Computed values

hcp Mg; r2SCAN+rVV10; net magnetic moment μ 0.00 Bohr magnetons per atom
triclinic Hf8O13Se3 (#1); r2SCAN; atomic volume 13.2 Å3/atom
tetragonal Cu2InAlTe4 (#82); r2SCAN; ε_∞ (r2SCAN) 9.89
orthorhombic MnCo5Al6 (#65); r2SCAN; maximum magnetic moment on an individual atom 3.14 μB; volume magnetization μ_0M 0.14 T; abs(P(E_F)) 50 %; energetic preference for ferromagnetism over the lowest-lying alternative ordering 10 meV per magnetic atom
orthorhombic YNb2O6 (#26); r2SCAN; atomic volume 13.0 Å3/atom
tetragonal VW6Tl (#129); r2SCAN; heat of formation 0.10 eV atom⁻¹
C14 CeOs2 (#194), (10-12) surface; r2SCAN; workfunction 3.29 eV
tetragonal CsPt2CuSi (#107); r2SCAN; atomic volume 24.4 Å3/atom
monoclinic TlGaI4 (#14), (010) surface; r2SCAN+rVV10; surface energy σ 0.13 J/m²
orthorhombic Cu5Sb4Te5 (#44), (701) surface; r2SCAN; surface energy σ 0.37 J/m²
orthorhombic Hg3CdSe4 (#31), neutral selenium monovacancy, Se-rich; r2SCAN+rVV10; defect formation energy 1.64 eV
tetragonal Nd2CoNiSi2 (#115); r2SCAN+rVV10 (remark: 4f moments left out); maximum magnetic moment on an individual atom 1.28 μB; volume magnetization μ_0M 0.16 T; abs(P(E_F)) 53 %; energetic preference for ferromagnetism over the lowest-lying alternative ordering 5 meV per magnetic atom
monoclinic LiGdAg15In15Se16S16 (#3); r2SCAN+rVV10 (remark: the magnetic order is undecided); net magnetic moment μ 0.11 Bohr magnetons per atom
orthorhombic Sr4Sb2O (#62); r2SCAN; atomic volume 32.6 Å3/atom
SrSmInSeS3 (Pnma); HSE06 (remark: 4f levels left out); theoretical min. direct gap 2.47 eV; theoretical E_g^SOC 2.32 eV
monoclinic CsRb(SH)(SeH) (#13); HSE06; theoretical min. direct gap 4.18 eV; theoretical E_g^SOC 4.13 eV
hexagonal Bi2Ge3O9 (#176); r2SCAN; atomic volume 15.0 Å3/atom; vs experiment: volume = 14.86 Å³/atom (diffraction)
Be3N2 (P63/mmc); r2SCAN+rVV10; atomic volume 6.8 Å3/atom; vs experiment: Be3N2 (Ia-3): volume = 6.75 Å³/atom (diffraction)
Ti3NiSi3 (C2/m); r2SCAN; net magnetic moment μ 0.00 Bohr magnetons per atom
monoclinic Ti2BN (#8); r2SCAN; shear modulus 168 GPa; E 407 GPa
GaCrSe3 (P31c); r2SCAN+rVV10; sliding barrier ΔE_slide 0.49 meV/Å^2
orthorhombic TiGe (#62), (001) surface; PBEsol; surface energy σ 1.50 J/m²
monoclinic Sc6N5 (#12); r2SCAN; shear modulus 137 GPa; E 325 GPa
rhombohedral Pb3SnO6 (#146); r2SCAN; heat of formation -1.31 eV atom⁻¹